DFT results

IrAsTe [Pmn21, No. 31], neutral iridium-on-tellurium antisite, simulation box of 24 atoms
functional: MGGAC
theoretical largest gap near EF: 0.665 eV
theoretical highest occupied to lowest unoccupied eigenvalue gap: 0.126 eV

potassium barium vanadium fluoride KBaVF6 [P3m1, No. 156], neutral vacant fluorine site (site 1 of 2), simulation box of 27 atoms
functional: hybrid DFT (HSE06)
remark: doubtful
theoretical largest gap near EF: 2.738 eV

magnesium germanium arsenide (MgGeAs2) [I-42d, No. 122], substitutional bismuth on the arsenic site, site fraction 1/16
functional: hybrid DFT (HSE06)
theoretical largest gap near EF: 1.320 eV
theoretical highest occupied to lowest unoccupied eigenvalue gap: 1.320 eV

CdSb2Se4 [C2/m, No. 12], substitutional bismuth on the antimony site, site fraction 1/12
functional: rev-vdW-DF2
theoretical largest gap near EF: 0.426 eV
theoretical highest occupied to lowest unoccupied eigenvalue gap: 0.426 eV

InAl3P3As [Pmm2, No. 25], neutral phosphorus-on-indium antisite, simulation box of 32 atoms
functional: DFT (r2SCAN)
theoretical largest gap near EF: 0.635 eV

α-antimony(III) telluride, substitutional scandium on the antimony site, site fraction 1/14
functional: r2SCAN+rVV10
theoretical largest gap near EF: 0.664 eV
theoretical highest occupied to lowest unoccupied eigenvalue gap: 0.664 eV
experimental value: undoped Sb2Te3 (tetradymite, R-3m): band gap = 0.3 eV (298 K)

chalcopyrite ZnSnP2 [I-42d], Ag substituting for Sn, 1 in 8
functional: hybrid DFT (HSE06)
theoretical largest gap near EF: 1.249 eV
theoretical highest occupied to lowest unoccupied eigenvalue gap: 0.000 eV
experimental value: undoped ZnSnP2 (chalcopyrite, I-42d): band gap = 1.66 eV (at Γ)

hafnium tin oxide HfSnO4 [Pmmm, No. 47], neutral vacant oxygen site (next to 1 Hf and 2 Sn), simulation box of 24 atoms
functional: DFT (PBEsol)
theoretical largest gap near EF: 0.750 eV
theoretical highest occupied to lowest unoccupied eigenvalue gap: 0.750 eV

titanium tin platinum selenide TiSnPt2Se8, substitutional iron on the platinum site (site 1 of 2) in a sheet, site fraction 1/6
functional: DFT (PBEsol)
remark: doubtful: the moment doesn't fit the electron count, so bands are partly filled on this k-mesh
theoretical largest gap near EF: 0.380 eV
theoretical highest occupied to lowest unoccupied eigenvalue gap: 0.000 eV

CuBSSe [Cc], As substituting for S, 1 in 10
functional: DFT (PBEsol)
theoretical largest gap near EF: 1.153 eV
theoretical highest occupied to lowest unoccupied eigenvalue gap: 0.000 eV

NaLiPo [P4/nmm, No. 129], substitutional phosphorus on the polonium site, site fraction 1/8
functional: mBJ
theoretical largest gap near EF: 2.408 eV
theoretical highest occupied to lowest unoccupied eigenvalue gap: 0.000 eV

Cs4Al4AsTe7 [P1, No. 1], pair arrangement: intermediate
functional: DFT (PBEsol)
theoretical largest gap near EF: 1.548 eV
theoretical highest occupied to lowest unoccupied eigenvalue gap: 0.088 eV

sulfur (S) [P3221, No. 154]
functional: hybrid DFT (HSE06)
remark: doubtful: it relaxed to a cell whose proportions differ from the given one's by over 8%
theoretical largest gap near EF: 3.818 eV
theoretical highest occupied to lowest unoccupied eigenvalue gap: 3.818 eV
experimental value: S (native sulfur, Fddd): band gap = 2.6 eV (approximate)

wadsleyite (magnesium orthosilicate) [Imma, No. 74], substitutional cadmium on the silicon site, site fraction 1/8
functional: r2SCAN+rVV10
remark: doubtful: the cell isn't fully relaxed
theoretical largest gap near EF: 3.912 eV
theoretical highest occupied to lowest unoccupied eigenvalue gap: 0.713 eV
experimental value: undoped Mg2SiO4 (Pnma): optical gap = 8.4 eV (optical absorption and reflectivity)

Sr4PbO5 [I4], neutral Cu interstitial, 30-atom cell
functional: DD-r2SCANH
remark: doubtful
theoretical largest gap near EF: 1.985 eV

PdF4 [I41md]
functional: HISS
theoretical largest gap near EF: 4.099 eV
theoretical highest occupied to lowest unoccupied eigenvalue gap: 4.099 eV